DFT results

Compound	Symmetry	Case	Method	Remark	Result	experiment
tetragonal LaYPd5Ga2 intermetallic	P4/mmm, no. 123	lead dopant on a gallium site, 1 out of 8	PET-OMAD-S (machine-learned potential)	-	substitution energy 1.5 eV	-
Ga4N3P	-	(11-20)-oriented slab, ~8 Å thick, indexed on the ordered crystal's axes	HSE12	doubtful: this k-mesh is coarse for a metal	electron affinity 3.8 eV	-
rhombohedral Mg2LaAu4Zn intermetallic	R-3m, no. 166	-	HSEsol	-	density of states within about 0.2 eV of the Fermi level 0.415 states/eV per atom	-
monoclinic Ti2VSn2S10 (titanium vanadium tin sulfide)	C2/m, no. 12	freestanding sheet, number of layers: 2	r²SCAN+D3(BJ)	-	electron affinity 6.2 eV	-
tetragonal Ga2SiTe	I-42d, no. 122	germanium dopant on a silicon site, 1 out of 8	DFT-HSE06	-	computed widest gap near the Fermi level 1.378 eV; computed gap between filled and empty levels 1.378 eV	-
(110)-oriented monoclinic Sn4Pb2S3Se3 surface	P2/m, no. 10	7.2 Å slab	DFT-r2SCAN	-	computed smallest direct gap 0.736 eV	-
Sr2Ni2As2N	C2/m	(010) surface, 5.9 Å film	DFT-PBEsol	-	work function 3.7 eV	-
orthorhombic HMnNiO3	Cmc21, no. 36	neutral missing manganese atom, 24 atoms per supercell	r²SCAN+rVV10	-	net spin moment of the cell 3 μB; largest spin moment on one atom 2.542 μB	-
tetragonal Mg4AlSn intermetallic	P4/mmm, no. 123	(101) face, 15.4 Å slab	vdW-DF-C09	-	work function 3.3 eV	-
cubic GdAuCu4 intermetallic	F-43m, no. 216	neutral carbon interstitial defect, 24 atoms per supercell	PBEsol+U	-	density of states within about 0.4 eV of the Fermi level 0.398 states/eV per atom; spin polarisation near the Fermi level -2.83 %; net spin moment of the cell 28.9 μB; largest spin moment on one atom 6.913 μB	-
orthorhombic SnGe2Si3N8	Imm2, no. 44	-	DFT-HSE06	-	computed widest gap near the Fermi level 3.551 eV; computed gap between filled and empty levels 3.551 eV	-
monoclinic SnHf2S4Se2	Cm, no. 8	freestanding sheet, number of layers: 2	rev-vdW-DF2	-	mean electron effective mass 0.51 m_e	-
tetragonal IrCs2ClBr5	I4mm, no. 107	neutral missing cesium atom, 36 atoms per supercell	DFT-PBEsol	-	density of states within about 0.4 eV of the Fermi level 0.720 states/eV per atom; spin polarisation near the Fermi level -32.22 %; net spin moment of the cell 4.957 μB; largest spin moment on one atom 0.623 μB	-
Bi4SnSiO10	Cm	-	DFT-PBEsol	-	hole mass (harmonic mean over directions) 1.432 m_e; median energy of the optical transitions 6.454 eV	-
rhombohedral Y2Hf2Ir3 intermetallic	R-3m, no. 166	(10-11) face, 7.8 Å slab	HISS	doubtful: it includes the strain energy of another functional's geometry	surface energy 2.1 J/m2	-
tetragonal ErRuAuSn intermetallic	I-4m2, no. 119	-	HSE12s	-	net magnetic moment 0.8 μB/atom	-
orthorhombic Ca3LaGe2 (calcium lanthanum germanide)	Pmc21, no. 26	(110) face, 4.2 Å slab	DFT-PBEsol	-	work function 2.7 eV	-
rhombohedral Hf2V3Co intermetallic	R-3m, no. 166	neutral nitrogen interstitial defect, 24 atoms per supercell	DFT-PBEsol	-	density of states within about 0.4 eV of the Fermi level 1.004 states/eV per atom	-
K2PtSb2	Cmcm	(100) surface, 13.8 Å film	PET-OMat-S (machine-learned potential)	-	surface energy 0.1 J/m2	-
trigonal HgCdSTe	P3m1, no. 156	neutral cadmium-on-tellurium antisite defect (site 3 of 3), 36 atoms per supercell	DFT-HSE06	-	computed widest gap near the Fermi level 0.389 eV; computed gap between filled and empty levels 0.389 eV; net spin moment of the cell 0.000 μB; largest spin moment on one atom 0.000 μB	-
orthorhombic LaFePtB2 (lanthanum iron platinum boride)	F222, no. 22	-	HSEsol	-	volume 14 Å³/atom	-
Ca2Zn7In	P-4m2	Ni substituting for Zn (site 3 of 5), 3.57% Ni	DFT-HSE06	-	density of states within about 0.4 eV of the Fermi level 0.402 states/eV per atom	-
angelellite (Fe4As2O11)	P-1, no. 2	-	GW (G0W0 from r²SCAN)	not the ground state	computed widest gap near the Fermi level 2.544 eV; computed gap between filled and empty levels 2.544 eV	-
orthorhombic Ba3Ga2Ge2 (barium gallium germanide)	Immm, no. 71	-	DFT-PBEsol	without LO-TO splitting	highest zone-center phonon frequency 234 cm-1	-
tetragonal ScFeSi (scandium iron silicide)	I4/mmm, no. 139	(100) face, 5.8 Å slab	HISS	doubtful: it includes the strain energy of another functional's geometry	surface energy 1.4 J/m2	-
(11-20)-oriented rhombohedral Zn3Cd2S2Te3 surface	R3m, no. 160	8.4 Å slab	DFT-HSE06	-	ionization energy 5.9 eV	-
Co4NiSi5	P4/m	neutral Si-on-Co antisite, 30-atom cell, from the pure elements	DFT-PBEsol	-	formation energy 3.0 eV	-
cubic ZrIr2Zn intermetallic	Fm-3m, no. 225	gold dopant on an iridium site, 1 out of 16	DFT (LDA)	-	density of states within about 0.4 eV of the Fermi level 0.372 states/eV per atom	-
tetragonal MnC4N6	P42/mnm, no. 136	boron dopant on a carbon site, B doping level: 6.25%	DFT-HSE06	not the ground state	lattice constant a 7.119 Å; lattice constant c 7.402 Å; mean distance from the doped site to its 2 nearest neighbours 1.327 Å; change in volume per atom -1.529 %	-
cubic perovskite SrGeO3	-	zirconium dopant on a strontium site, 1 out of 8	HSE12s	-	computed widest gap near the Fermi level 2.642 eV; computed gap between filled and empty levels 0.000 eV	undoped SrGeO3 (cubic perovskite, Pm-3m): band gap 2.7 eV
AuInSn	F-43m	(110) surface, 4.7 Å film	DFT-r2SCAN	-	mean distance to the nearest neighbour 2.820 Å; distance between the film's outermost nuclei 2.501 Å; shortest distance between two atoms 2.810 Å	-
monoclinic Cr2Rh3Pt4 intermetallic	C2/m, no. 12	(001) face, 22.9 Å slab	DFT-r2SCAN	not the ground state; doubtful	work function 4.7 eV	-